| Crystal | Symmetry | Case | Method | Remark | Result | experiment |
|---|---|---|---|---|---|---|
| 2H-MoSe2 | - | at the r2SCAN+rVV10 geometry | CAM-B3LYP | - | calculated smallest direct gap 4.08 eV | smallest direct gap = 1.42 eV (bulk) |
| rock-salt CaS | No. 225 | - | revPBE | - | maximum Gamma-point phonon wavenumber with the LO-TO correction 329 cm-1; ωLO(Γ) 329 cm-1 | zone-centre LO phonon = 342 cm⁻¹ |
| chalcopyrite ZnSnAs2 | - | - | RPBE | - | average volume per atom 27 Å³ per atom | volume = 25.04 Å³/atom (diffraction) |
| cubic GdB6 | No. 221 | - | vdW-DF3-opt2 | - | average volume per atom 10 Å³ per atom | volume = 9.93 Å³/atom (diffraction) |
| α-KNO3 | No. 62 | - | GGA-PBE | - | average volume per atom 17 Å³ per atom | volume = 15.96 Å³/atom (298 K, diffraction) |
| cubic Tl3TaS4 | No. 217 | - | r²SCANh | - | cell parameter a 7.749 Å | a = 7.67 Å (diffraction) |
| stibnite Sb2S3 | - | - | LDA | the highest polar mode's | zone-center transverse-optic mode frequency ωTO 323 cm-1 | - |
| ferroelectric NaNO2 | - | - | BLYP | - | maximum Gamma-point phonon wavenumber with the LO-TO correction 1284 cm-1 | - |
| Zn2SiO4 | R-3 | - | PBE0 | - | formation energy -2.2 eV/atom | formation enthalpy = -1636.7 kJ/mol (298 K) |
| Rb2Zn3(SeO3)4 | P21/c | on the r2SCAN structure | r²SCAN with independent particles and HSE06's gap, where absorption reaches 1 per μm | - | calculated optical bandgap 5.72 eV | - |
| mullite-type Bi2Fe4O9 | - | - | HSE06+D3 | D3 may have made this false | average volume per atom 13 Å³ per atom | volume = 13.34 Å³/atom (diffraction) |
| orthorhombic SiS2 | - | - | HSEsol | - | formation energy -0.7 eV/atom | formation enthalpy = -250 kJ/mol (298 K, thermochemical tables) |
| trigonal Ba5Nb4O15 | No. 164 | - | optB88-vdW | - | formation energy -3.2 eV/atom | - |
| CrB-type YSi | - | - | vdW-DF-cx | - | formation energy -0.9 eV/atom | formation enthalpy = -135 kJ/mol (298 K) |
| KEuPSe4 | P21/m | - | PBE0 | - | calculated E_gap 2.6 eV | optical gap = 1.88 eV (at an unstated temperature) |
| orthorhombic Cs2Hg3S4 | No. 72 | - | HSEsol | - | average volume per atom 29 Å³ per atom | volume = 29.19 Å³/atom (293 K, diffraction) |
| orthorhombic Cs2SO4 | No. 62 | - | r²SCAN+D3 | - | calculated E_gap 6.2 eV | - |
| marcasite-type RuAs2 | - | - | B3LYP | - | calculated E_gap 1.3 eV | band gap = 0.8 eV (powder, 300 K, optical reflectance) |
| tetragonal FeGa3 | No. 136 | - | HSE | - | calculated E_gap 0.9 eV | - |
| trigonal SrBi2O6 | No. 162 | with r2SCAN cell and atomic positions | r²SCANh | - | calculated smallest direct gap 2.74 eV | - |
| Sn2P2S6 | Pc | - | BLYP | it relaxed far from the starting structure | average volume per atom 52 Å³ per atom | volume = 22.86 Å³/atom (diffraction) |
| cerussite (PbCO3) | No. 62 | - | HSE | - | formation energy -1.4 eV/atom | formation enthalpy = -700 kJ/mol, or -1.451 eV/atom (cerussite, 298 K) |
| epsilon-Cu3Sn | Cmcm | - | r²SCAN+rVV10 | - | formation energy 0.0 eV/atom | Cu3Sn (ε): formation enthalpy = -33 kJ/mol (298 K) |
| rock-salt CaTe | Fm-3m | - | vdW-DF3-opt2 | - | formation energy -1.7 eV/atom | formation enthalpy = -63 kcal/mol |